Experimentally, FeCr2S4 (Fd-3m) has an ordered moment of 3.69 μB (for Fe, at 4 K, by neutron diffraction, on a powder) and an ordered moment of 2.64 μB (for Cr, at 4 K, by neutron diffraction, on a powder). When spinel iron thiochromite is calculated with PBE+D3 (remark: D3 may have made this false), the local spin moment on Fe is 2.90 μB and the local spin moment on Cr is 2.55 μB. We ran PBEsol on Heusler Fe2VSn and found that its local spin moment on Fe is 1.23 μB. In the lab, FeSb2O4 (P42/mbc) shows an ordered moment of 3.8 μB (for Fe, 4.2 K). When tetragonal FeSb2O4 (P4_2/mbc) is calculated with r2SCAN+D3 (remark: D3 may have made this false), the local spin moment on Fe is 3.41 μB. We ran r2SCAN+D3 on inverse Heusler Fe2CoSi and found that its local spin moment on Fe is 2.80 μB and its local spin moment on Co is 1.18 μB. As measured, SmFeO3 (Pnma) has an ordered moment of 3.692 μB (single crystal, for Fe, single-crystal neutron diffraction at 300 K). When orthoferrite samarium ferrite (Pnma) is calculated with PBEsol (remark: 4f moments left out), the local spin moment on Fe is 3.46 μB. When Fe2P (P-62m) is measured, the ordered moment is 1.7 μB (single crystal, for Fe, 77 K, polarized neutron diffraction at liquid-nitrogen temperature). We ran PBE on barringerite (diiron phosphide) and found that its local spin moment on Fe is 2.19 μB. As measured, CuFe2S3 (Pnma) has an ordered moment of 3.2 μB (orthorhombic cubanite, single crystal, for Fe, neutron diffraction). When cubanite (CuFe2S3) (Pnma) is calculated with PBE+D3 (remark: D3 may have made this false), the local spin moment on Fe is 2.53 μB. When berthierite (FeSb2S4) is calculated with r2SCAN+D4, the local spin moment on Fe is 3.35 μB. In the lab, ErFeO3 (Pnma) shows an ordered moment of 4.6 μB (orthorhombic perovskite, for Fe, neutron diffraction). When erbium ferrite orthoferrite is calculated with r2SCAN (remark: 4f moments left out), the local spin moment on Fe is 3.80 μB. In the lab, FeB (Pnma) shows an ordered moment of 1.1 μB (for Fe, 4 K, magnetisation). When B27 iron monoboride is calculated with r2SCAN+D4, the local spin moment on Fe is 2.16 μB. As measured, LiFePO4 (Pnma) has an ordered moment of 4.09 μB (olivine, orthorhombic, for Fe, quoted from earlier work). When olivine lithium ferrophosphate is calculated with r2SCANh, the local spin moment on Fe is 3.44 μB. When orthorhombic La4FeSb2S10 (Pbcm) is calculated with RPBE, the local spin moment on Fe is 3.09 μB.